Simulation summary

DFT (PBEsol) run on MoWCoNi (space group P4/nmm), 1 + 1 superlattice finished: modulus of rigidity (Hill average) = 123.5 GPa, aggregate Young's modulus Y (VRH) = 322.5 GPa, polycrystalline Poisson's ratio ν (Hill average) = 0.306
PET-OMat-S (machine-learned potential) run on Y2CrFeIn (space group Pmmm), 1 + 1 superlattice finished: modulus of rigidity (Hill average) = 28.57 GPa, aggregate Young's modulus Y (VRH) = 73.86 GPa, polycrystalline Poisson's ratio ν (Hill average) = 0.293, polycrystalline P-wave velocity = 3.986 km/s, transverse wave speed c_T in a polycrystalline solid = 2.158 km/s, Debye temperature from elastic constants = 257.1 K
rev-vdW-DF2 run on HfSSe, sheet (remark: doubtful) finished: electron affinity = 5.14 eV
PET-OMat-S (machine-learned potential) run on SrAgIn2Sn (space group I4mm) finished: elastic stiffness constant C44 = 19.16 GPa, polycrystalline Poisson's ratio ν (Hill average) = 0.306, polycrystalline P-wave velocity = 3.148 km/s, transverse wave speed c_T in a polycrystalline solid = 1.665 km/s, Debye temperature from elastic constants = 182.8 K
HSE12s run on NpAlGa (space group P6/mmm), 1 + 1 superlattice finished: magnetic moment per atom = 1.52 μ_B/atom
r2SCAN meta-GGA run on HfZrAl3 (space group C2), 4 + 4 superlattice finished: volumetric mass density = 6.384 g/cm3, mean nearest-neighbour (NN) spacing = 2.720 angstrom, unit-cell edge length a = 13.85 angstrom, b = 5.526 angstrom, unit cell dimension c = 9.536 angstrom, β (conventional cell) = 90.01 deg
r2SCAN meta-GGA run on chalcopyrite CuInSe2 finished: formation enthalpy = -0.56 eV atom⁻¹ [measured: formation enthalpy = -200 kJ/mol, or -0.52 eV/atom]
SOGGA run on ordered Al0.5Ga0.5 (space group Amm2), 1 + 1 superlattice finished: electronic DOS in a window of about ±0.4 eV centered on the Fermi energy = 0.390 states/eV per atom
r2SCAN meta-GGA run on ordered WSi0.5Ge1.5 (space group Amm2) finished: formation enthalpy = 0.04 eV atom⁻¹
DFT (PBEsol) run on rutile TiO2 (space group P42/mnm) finished: volume per atom = 10.4 Å³/atom [measured: volume = 10.41 Å³/atom (diffraction)]
MS0 run on MgSnO3 (space group Cmcm) finished: absorption edge at α = 10 μm⁻¹ = 4.311 eV, reflectivity R(λ = 589 nm) = 11.24 %, RI at 589 nm = 2.009, optical constant k at λ = 589 nm = 0.000, RI at 193 nm = 2.154, optical constant k at λ = 193 nm = 0.499
r2SCAN-L run on BaHgGe (space group P63/mmc) finished: calculated energy band gap = 0.00 eV
r2SCAN+D3(BJ) run on chalcopyrite CuGaSe2 finished: harmonic average of the effective mass of holes over crystal directions = 0.223 m0 [measured: hole mass = 1.2 m_e]
r2SCAN meta-GGA run on Ta2CoAgCu4 (space group P21/m), 2 + 2 superlattice finished: electronic DOS in a window of about ±0.4 eV centered on the Fermi energy = 0.505 states/eV per atom
DFT (PBEsol) run on W3Ge (space group Pm-3n) finished: electronic DOS in a window of about ±0.4 eV centered on the Fermi energy = 0.464 states/eV per atom
DFT (PBEsol) run on YScC3N6 (space group Cm), 1 + 1 superlattice finished: calculated energy band gap = 2.01 eV
DFT (PBEsol) run on PdB (space group Pnma) finished: electronic DOS in a window of about ±0.4 eV centered on the Fermi energy = 0.395 states/eV per atom
DFT (PBEsol) run on TmPdSb (space group F-43m) finished: volumetric mass density = 9.544 g/cm3, mean nearest-neighbour (NN) spacing = 2.821 angstrom, unit-cell edge length a = 6.514 angstrom, mean bond length at the Pd site for 8-fold coordination = 2.821 angstrom [measured: a = 6.473 Å (single crystal, 295 K, powder X-ray diffraction)]
PET-OMAD-S+D3(BJ) (machine-learned potential) run on Ba2Ca4SeTe5 (space group C2/m) finished: modulus of rigidity (Hill average) = 23.70 GPa, aggregate Young's modulus Y (VRH) = 59.73 GPa, maximum zone-centre vibrational frequency of the computational cell = 208.5 cm-1, polycrystalline Poisson's ratio ν (Hill average) = 0.260, polycrystalline P-wave velocity = 3.835 km/s, transverse wave speed c_T in a polycrystalline solid = 2.184 km/s
sX-LDA run on B8 AlAs finished: electronic DOS in a window of about ±0.4 eV centered on the Fermi energy = 0.186 states/eV per atom
TM run on FeCoPd3 (space group R3m) finished: electronic DOS in a window of about ±0.4 eV centered on the Fermi energy = 0.950 states/eV per atom, spin polarisation near the Fermi level = -63.19 %, maximum site-projected spin moment = 2.972 Bohr magnetons
optB88-vdW run on Ba4Mg3Cd (space group Im-3m) (remark: doubtful: it includes the strain energy of another functional's geometry) finished: formation enthalpy = -0.17 eV atom⁻¹
PET-OMAD-S (machine-learned potential) run on ZrCuGeP (space group P4/nmm) finished: formation enthalpy = -0.79 eV atom⁻¹
optPBE-vdW run on NbIr3 (space group Pm-3m) finished: volume per atom = 15.3 Å³/atom [measured: volume = 14.75 Å³/atom (diffraction)]